tungsten trioxide (#204) was studied in PBEsol, where its average volume per atom equals 13.8 Å^3/atom. Experiment gives WO3 (P21/c) a volume of 13.24 Å³/atom (diffraction). Within PBE, ordered GeSe$_{0.5}$Te$_{0.5}$ (#166) is found to have an average volume per atom of 24.9 Å^3/atom. AsB$_3$Ga$_3$N$_5$ (#156) ((0001)-plane biaxial strain: -0.8%) was studied in PBE+D3(BJ), where its average volume per atom equals 9.8 Å^3/atom. Within PBEsol, ordered Nb$_{0.25}$Ta$_{0.75}$P (#6) is found to have an average volume per atom of 15.8 Å^3/atom. Within LAK, GeHfO$_3$ (#221) is found to have an average volume per atom of 13.8 Å^3/atom. Cu3Au-type Ag$_3$Au was studied in PW91, where its average volume per atom equals 18.1 Å^3/atom. GeHfO$_8$Sn$_2$ (#35) (uniaxial strain ∥ [100]: +1.5%) was studied in LDA, where its average volume per atom equals 11.4 Å^3/atom. rock-salt ZrN (Fm-3m) was studied in optB86b-vdW, where its average volume per atom equals 12.0 Å^3/atom. In experiments on it, the volume is 11.99 Å³/atom (diffraction).